Simulation summary

HSE06@PBE run on aluminum antimonide AlSb, (110) surface plane, thickness t = 10.9 Å finished: E_vac − E_CBM = 4.01 eV [measured: electron affinity = 3.65 eV (single crystal, (110) face, photoelectric threshold minus gap)]
PBEsol0 run on anhydrite (CaSO4) (Cmcm), (100) surface, 10.5 Å film finished: E_vac − E_CBM = 0.95 eV
WC run on rhombohedral Bi (112̄0) surface (R3̄m), thickness t = 9.2 Å (remark: doubtful) finished: density of electronic states g(E) within roughly 0.2 eV on either side of the Fermi level = 0.253 states/eV per atom
GGA-PBEsol run on potassium lutetium sulfide KLuS₂ (R3̄m), Sr substitutional on K (Sr_{K}), x_Sr = 14.3% (remark: doubtful) finished: total magnetization of the cell = 0.131 μB, maximum local spin moment = 0.015 μB
GGA-PBEsol run on NbCoTe2, Mg substituting for Co in a sheet, 1 in 8 finished: substitution energy = 0.24 eV
r²SCAN run on fluorite-type SrCl₂ (110) surface, thickness t = 12.2 Å finished: γ_surf = 0.33 J/m^2
r²SCAN run on Cd₂PI (112̄0) surface (R3m), thickness t = 6.5 Å finished: IP = 5.55 eV
GGA-PBE run on Zn5SSe2Te2 (Cm), neutral Se-on-Te antisite (site 1 of 2), 30-atom cell, from the pure elements (remark: doubtful: it includes the strain energy of another functional's geometry) finished: defect formation energy = -0.84 eV
r²SCAN run on Ir-Pd compound IrPd (R3̄m), (112̄0) surface plane, thickness t = 5.4 Å finished: density of electronic states g(E) within roughly 0.2 eV on either side of the Fermi level = 1.444 states/eV per atom
r²SCAN run on ordered Hf₀.₅Zr₀.₅GeO₄ (Cm) (remark: doubtful: it includes the strain energy of another functional's geometry) finished: E_f = -2.68 eV/atom
GGA-PBE run on Cd2SSe (P-4m2), neutral S-on-Se antisite, 32-atom cell, from the pure elements finished: defect formation energy = -0.05 eV
GGA-PBE run on KBBF (KBe₂BO₃F₂) (R32), neutral Be vacancy defect (v_{Be}), supercell size: 36 atoms finished: mean outward relaxation of the nearest neighbours around the defect = 0.162 Å, largest host-atom relaxation distance = 0.397 Å
GGA-PBEsol run on Re-Ru compound ReRu (P3̄m1), (101̄0) surface plane, thickness t = 9.5 Å finished: density of electronic states g(E) within roughly 0.2 eV on either side of the Fermi level = 0.902 states/eV per atom
GGA-PBE run on cadmium tin telluride CdSnTe₃ (R3m), (112̄0) surface plane, thickness t = 6.6 Å finished: calculated electronic band gap = 0.00 eV
GGA-PBE run on CaInAlO4 (R3m), (11-20) surface, 5.1 Å film finished: IP = 5.02 eV
PET-MAD-S 1.6 (machine-learned potential) run on IrRhAl2 (P4/mmm), (110) surface, 4.2 Å film finished: γ_surf = 2.23 J/m^2
r2SCAN+rVV10 run on O3-type NaCrS₂ (112̄0) surface, thickness t = 3.5 Å finished: net spin moment = 0.75 Bohr magnetons per atom
LDA run on SnGeBi4S8 (C2/m), sheet, 2 layers finished: calculated smallest valence-to-conduction band gap at the same k-point = 0.595 eV
GGA-PBEsol run on Pt-Ni-Cu compound PtNiCu₂ (C2/m), (010) surface plane, thickness t = 3.9 Å finished: vacuum work function = 4.76 eV
HSE06@PBE run on ordered Cd₀.₅Zn₀.₅Se (112̄0) surface (R3m), thickness t = 8.3 Å finished: calculated smallest valence-to-conduction band gap at the same k-point = 2.484 eV [measured: bulk Cd0.5Zn0.5Se (alloy, F-43m): band gap = 2.1 eV (experimental value quoted from Adachi's 2009 compilation)]
GGA-PBEsol run on titanium tantalum palladium silicide Ti₂TaPd₃Si₃ (Amm2) finished: volume = 14.6 Å³/atom
GGA-PBE run on bismuth bromide BiBr₃, Ti substitutional on Bi (Ti_{Bi}) in a sheet, x_Ti = 12.5% finished: distance between the outermost atomic planes = 3.398 Å, average bond length at the dopant site (6 nearest neighbors) = 2.613 Å, relative variation of the area per atom = -1.962 %
MACE-MPA-0 (machine-learned potential) run on zinc titanium oxide Zn₂TiO₄ (P4₃22), Bi substitutional on Ti (Bi_{Ti}), sublattice concentration 1/4 finished: substitution energy = 6.63 eV
GGA-PBEsol run on BaCdSbF (100) surface (P4/nmm), thickness t = 6.8 Å finished: γ_surf = 0.58 J/m^2
GGA-PBE run on HfZrTiN3 (P3m1), neutral Zr vacancy, 24-atom cell finished: density of electronic states g(E) within roughly 0.4 eV on either side of the Fermi level = 0.316 states/eV per atom
GGA-PBE run on TiNb₂CN₂ (I4mm) finished: volume = 10.6 Å³/atom
LDA run on ordered Ga₀.₅Al₀.₅P (100) surface (P4̄m2), thickness t = 5.8 Å finished: IP = 5.70 eV
r²SCAN run on rock salt ZrN (001) surface (Fm3̄m), thickness t = 9.1 Å finished: vacuum work function = 1.90 eV [measured: ZrN (Fm-3m): work function = 3.9 eV]
GGA-PBE run on Cs₂TiPS (P2/m), Se substitutional on P (Se_{P}), sublattice concentration 1/5 finished: b lattice parameter = 11.78 Å, average bond length at the dopant site (4 nearest neighbors) = 2.799 Å, volume change per atom = 2.215 %
rSCAN run on Ba₂SrHfTi₂O₉ (Cmmm) (remark: doubtful: it includes the strain energy of another functional's geometry) finished: mixing energy relative to Ba₂SrTi₃O₉ and Ba₂SrHf₃O₉ in the Cmmm structure = 9.373 meV atom⁻¹
LDA run on CdZnTe2 (P3m1), (11-20) surface, 13.3 Å film finished: IP = 5.44 eV
GFN1-xTB (tight binding) run on CSi₃ (R3̄m), P substitutional on C (P_{C}), sublattice concentration 1/8 finished: density of electronic states g(E) within roughly 0.4 eV on either side of the Fermi level = 0.141 states/eV per atom